{"formula": "FePTe₃", "sg": "C2/m, #12", "case": "two-dimensional crystal, 1 ML", "xc": "r2SCAN", "remark": "doubtful: it includes the strain energy of another functional's geometry", "formation energy per atom [eV per atom]": 0.09}
{"formula": "In₂Ga₅P₇", "sg": "Imm2, #44", "xc": "r2SCAN", "formation energy per atom [eV per atom]": -0.46}
{"formula": "L12 Zr₃Al", "case": "(111) surface plane, 7.6 Å thick film", "xc": "BLYP", "remark": "doubtful: it includes the strain energy of another functional's geometry", "surface energy [J/m^2]": 1.41}
{"formula": "ZnAl₂", "sg": "P3̄m1, #164", "case": "substitutional magnesium impurity at the zinc site, in-plane biaxial strain of -3%, (0001) orientation (pseudocubic {111}), 1-in-9 substitution", "xc": "PBE", "a-axis lattice constant [Å]": 2.741, "c lattice constant [Å]": 7.220, "average distance from the dopant site to its 12 nearest neighbors [Å]": 2.838, "change in average atomic volume [%]": 0.680}
{"formula": "Na₄TiSnO₆", "sg": "C2, #5", "xc": "HSE06", "calculated band-gap energy [eV]": 4.71}
{"formula": "CuCo₂S₄", "sg": "I4₁/amd, #141", "case": "substitutional silver impurity at the copper site, 1 out of 4", "xc": "PET-MAD-S 1.6 (machine-learned potential)", "ΔE_sub [eV]": 0.84}
{"formula": "InGaAl₂N₄", "sg": "I4̄, #82", "case": "(100) surface plane, 11.5 Å thick film", "xc": "PBE", "surface energy [J/m^2]": 2.42}
{"formula": "Ga₃AlP₃Sb", "sg": "Pmm2, #25", "xc": "HSE06", "calculated band-gap energy [eV]": 1.47}
{"formula": "PtAu", "sg": "P4/mmm", "case": "(101) surface, 9.1 Å film", "xc": "PW91", "remark": "doubtful: it includes the strain energy of another functional's geometry", "surface energy [J/m^2]": 1.16}
{"formula": "Cu2InAlO4", "sg": "P-3m1", "xc": "PBEsol", "elastic stiffness c33 [GPa]": 459.5, "elastic stiffness c44 [GPa]": 23.38}
{"formula": "CaAl₂PbSi", "sg": "P3m1, #156", "case": "(112̄0) surface plane, 6.5 Å thick film", "xc": "PBE", "average distance from each atom to its closest neighbor [Å]": 2.678, "film thickness (nucleus to nucleus) [Å]": 5.518, "minimum nearest-neighbour distance [Å]": 2.470}
{"formula": "Mg₄GeSiO₈", "sg": "P3m1, #156", "case": "neutral silicon-on-magnesium antisite (site 2 of 2), 28-site supercell, all Δμ = 0 relative to the elemental phases", "xc": "MACE-MPA-0 (machine-learned potential)", "formation enthalpy [eV]": 4.62}
{"formula": "Rb₂K₂Al₃GaH₁₆", "sg": "C2/m, #12", "xc": "PBEsol", "average electron effective mass [m_e]": 0.39}
{"formula": "TiNbCoRu", "sg": "Imma, #74", "xc": "WC", "remark": "doubtful: it includes the strain energy of another functional's geometry", "energy of mixing ΔE_mix (reference states: TiNbRu₂ and TiNbCo₂, both in space group P4/mmm) [meV atom⁻¹]": 4.408}
{"formula": "Na₄Se₅S", "sg": "Cm, #8", "xc": "PET-OMat-S+D3(BJ) (machine-learned potential)", "bulk modulus B [GPa]": 28}
{"formula": "Cd₂AsPSe₆", "case": "neutral cadmium vacancy (site 2 of 2) in a sheet, 30-site supercell", "xc": "PBEsol", "remark": "doubtful: the moment doesn't fit the electron count, so bands are partly filled on this k-mesh", "M_tot per cell [Bohr magnetons]": 0.974, "maximum site-projected spin moment [Bohr magnetons]": 0.051}
{"formula": "LaNi₂P₂", "sg": "I4/mmm, #139", "case": "(100) surface plane, 6.0 Å thick film", "xc": "PBE", "DOS within ~0.2 eV of E_F [states/eV per atom]": 0.857}
{"formula": "Hf2ZrN2", "sg": "R-3m", "case": "Ti substituting for Zr, 14.3% Ti", "xc": "PBE", "a-axis lattice constant [Å]": 3.230, "c lattice constant [Å]": 23.31, "average distance from the dopant site to its 6 nearest neighbors [Å]": 2.250, "change in average atomic volume [%]": -0.968}
{"formula": "LaYP₂O₈", "sg": "I4̄m2, #119", "case": "neutral phosphorus vacancy (site 2 of 2), 36-site supercell", "xc": "PBEsol", "calculated maximum gap around the Fermi energy [eV]": 2.799, "calculated energy gap between occupied and unoccupied states [eV]": 0.644}
{"formula": "half-Heusler HfNiSn", "sg": "F-43m", "case": "(110) surface, 10.8 Å film", "xc": "r2SCAN", "average distance from each atom to its closest neighbor [Å]": 2.565, "film thickness (nucleus to nucleus) [Å]": 8.889, "minimum nearest-neighbour distance [Å]": 2.490}
{"formula": "rocksalt LiCl", "case": "(110) surface plane, 7.2 Å thick film", "xc": "PBE", "remark": "doubtful: it includes the strain energy of another functional's geometry", "surface energy [J/m^2]": 0.27}
{"formula": "HfPdSi", "sg": "Pnma, #62", "case": "(010) surface plane, 9.7 Å thick film", "xc": "PBEsol", "remark": "doubtful: it includes the strain energy of another functional's geometry", "surface energy [J/m^2]": 2.53}
{"formula": "rocksalt AlN", "xc": "PET-OMAD-S (machine-learned potential)", "average volume per atom [Å³ per atom]": 8.3, "lab value": "AlN (P63mc): volume 10.43 Å³/atom (diffraction)"}
{"formula": "Al₂Ga₄P₃As₃", "sg": "Cm, #8", "xc": "GFN1-xTB (tight binding)", "polycrystalline shear modulus in the Voigt-Reuss-Hill approximation [GPa]": 32.55, "Young's modulus E in the Hill approximation [GPa]": 82.57, "maximum zone-centre vibrational frequency of the computational cell [1/cm]": 386.8, "energy of mixing ΔE_mix (reference states: Ga₂PAs and Al₂PAs, both in space group P3m1) [meV atom⁻¹]": -34.41, "ν_VRH": 0.269, "empirically predicted hardness H_V [GPa]": 4.914}